## monoclinic Na2Cu2ZrS4 (space group #12)
PBEsol results
remark: without LO-TO splitting
highest zone-center phonon: 332 cm-1

## orthorhombic AgTaSe3 (space group #63)
PBEsol results
remark: without LO-TO splitting
highest zone-center phonon: 247 cm-1

## tetragonal MgYZn2Ga (space group #119)
PET-OMat-S (machine-learned potential) results
remark: without LO-TO splitting
highest zone-center phonon: 265 cm-1

## rhombohedral Hf2ZnN (space group #166), -2.4% biaxial strain parallel to (0001)
PBEsol results
remark: without LO-TO splitting
highest zone-center phonon: 567 cm-1

## trigonal In3GaAl2P6 (space group #156)
r²SCAN results
remark: without LO-TO splitting
highest zone-center phonon: 454 cm-1

## monoclinic KAgZn3O4 (space group #8), +0.8% biaxial strain parallel to (010)
r²SCAN results
remark: without LO-TO splitting
highest zone-center phonon: 593 cm-1

## orthorhombic BaPb3S4 (space group #65), uniaxial strain ∥ [010]: -0.8%
PBEsol results
remark: without LO-TO splitting
highest zone-center phonon: 252 cm-1

## Sr2CaPbS4 (space group P2/m)
r²SCAN results
remark: without LO-TO splitting
highest zone-center phonon: 258 cm-1

## LaNi2As2 (space group I4/mmm), +1.5% biaxial strain in the (001) plane, other dimensions held
PET-MAD-S 1.6 (machine-learned potential) results
remark: without LO-TO splitting
highest zone-center phonon: 221 cm-1

## monoclinic SnBr2I2 (space group #15), at 1.5 GPa
r²SCAN+D3(BJ) results
remark: without LO-TO splitting
highest zone-center phonon: 265 cm-1

## rhombohedral Sn7STe6 (space group #166)
PET-OMAD-S (machine-learned potential) results
remark: without LO-TO splitting
highest zone-center phonon: 178 cm-1

## orthorhombic ordered In0.75Al0.25P0.5As0.5 (space group #38)
PBEsol results
remark: without LO-TO splitting
highest zone-center phonon: 365 cm-1

## tetragonal ordered In0.5Al1.5Ru (space group #123)
HSE06 results
remark: without LO-TO splitting
highest zone-center phonon: 459 cm-1

## rhombohedral ordered Sn0.2Ge0.8Se0.8Te0.2 (space group #160), under biaxial strain of +1.5% in the (0001) plane, other dimensions fixed
SevenNet-l3i5 (machine-learned potential) results
remark: without LO-TO splitting
highest zone-center phonon: 189 cm-1

## GaN
GFN1-xTB (tight binding) results
remark: without LO-TO splitting
highest zone-center phonon: 461 cm-1
observed: highest zone-centre phonon 692 cm⁻¹ (300 K, inelastic x-ray scattering)

## orthorhombic Si2CGe (space group #42), uniaxial strain ∥ [001]: -0.8%
PBEsol results
remark: without LO-TO splitting
highest zone-center phonon: 686 cm-1